Calculated properties

CaSrZrSnO6 (P4/mmm) by rigid-ion Morse (force field) => volume 13.7 Å³/atom
Ga2SbF (No. 187) by rev-vdW-DF2 => volume 24.9 Å³/atom
GaAlO3 (Cm), at 6 GPa by PBEsol+D3(BJ) => electron effective mass 0.32 m_e
MnFeC2O6 (No. 148) by DFT (PBE) => largest spin moment on one atom 4.484 μB
zirconium trisulfide (No. 11) by PBE+D3(BJ) => calculated smallest direct gap 1.173 eV [measured: smallest direct gap = 2.57 eV (ZrSe3 type, single crystal, E perpendicular to b, optical absorption)]
Si5C3 (No. 215) by DFT (PBEsol) => formation energy 0.16 eV/atom
Ta5C2N3 (R-3m) by PET-OMat-S (machine-learned potential) (remark: without LO-TO splitting) => highest zone-center phonon 612 cm-1
SnGe2N4 (No. 11), -1.5% biaxial strain in the (100) plane by LAK => calculated smallest direct gap 2.003 eV
fluorite CdF2 (Fm-3m) by PBEsol+D3(BJ) (remark: without LO-TO splitting) => highest zone-center phonon 315 cm-1 [measured: highest zone-centre phonon = 315 cm⁻¹ (300 K, Raman scattering)]
RbAlPBr (No. 9), +1% biaxial strain in the (100) plane by DFT (PBEsol) => lattice constant a 7.556 Å, lattice constant b 12.15 Å, lattice constant c 5.962 Å, density 2.945 g/cm³, mean distance to the nearest neighbour 2.657 Å, shortest distance from Rb to its first shell of neighbours 3.513 Å
LiZnF3 (Pnma) by DFT (PBE) => hole mass (harmonic mean over directions) 2.214 m_e
GdCo2Sn4 (No. 62) by PBE+U => largest spin moment on one atom 6.920 μB
CdTeMoO6, two-dimensional crystal, +3% uniaxial strain in its plane, at right angles to a shortest lattice vector by PBE0@PBE => calculated band gap 5.36 eV
YGa2AlN4 (No. 6) by DFT (PBE) => electron effective mass 0.21 m_e
GeSn2N4 (No. 11) by DFT (PBEsol) => volume 15.1 Å³/atom
Li4AlTaO6 (No. 38), +1.5% biaxial strain in the (100) plane by DFT (PBEsol) => longest distance from Li to its first shell of neighbours 2.153 Å, strain normal to the (100) plane -0.777 %
SnSi11 (No. 21) by DFT (r2SCAN) => lattice constant a 2.718 Å, lattice constant b 6.853 Å, lattice constant c 21.01 Å, density 3.630 g/cm³, mean distance to the nearest neighbour 2.493 Å, shortest distance from Sn to its first shell of neighbours 2.718 Å
B3 zinc oxide, -3% uniaxial strain along [111] by DFT (PBEsol) => energy relative to the unstrained cell 5.612 meV/atom, uniaxial stress, positive in tension -4.772 GPa
ordered GaTe0.5Se0.5 (No. 187), +1.6% uniaxial strain along [1-100], other dimensions held by PBE+D3(BJ) (remark: doubtful: the gap is so narrow that the bands may be crossed or inverted) => calculated band gap 0.03 eV [measured: GaTe0.5Se0.5 (alloy, monoclinic, C2/m): band gap = 1.8 eV (nanostructure, photoluminescence)]
AgCu2Ge (No. 6), -1.5% uniaxial strain along [010] by PET-OMAD-S (machine-learned potential) => energy relative to the unstrained cell 0.746 meV/atom, uniaxial stress, positive in tension -1.165 GPa
RbBrF6 (R-3) by DFT (PBEsol) => lowest optical phonon at the zone centre (negative if imaginary) 45.92 cm⁻¹
6H-ZnS (P63mc), +1.6% biaxial strain in the (0001) plane, other dimensions held by DFT (PBEsol) => calculated band gap 1.95 eV [measured: unstrained ZnS (6H, P63mc): band gap = 3.84 eV]
SnZnS2 (Cm) by HSE06@PBE => calculated smallest direct gap 2.076 eV
ordered W0.5Mo0.5N (No. 194) by DFT (PBE) => volume 10.1 Å³/atom